{"compound": "cubic intermetallic ZrCu4Ag", "space_group": "F-43m", "method": "DFT-r2SCAN", "volume [Å³ per atom]": 13.9}
{"compound": "rhombohedral NiF2 (nickel fluoride)", "space_group": "R-3m", "method": "r²SCAN+U", "volume [Å³ per atom]": 11.7, "observed": "NiF2 (P42/mnm): volume = 11.11 Å³/atom (diffraction)"}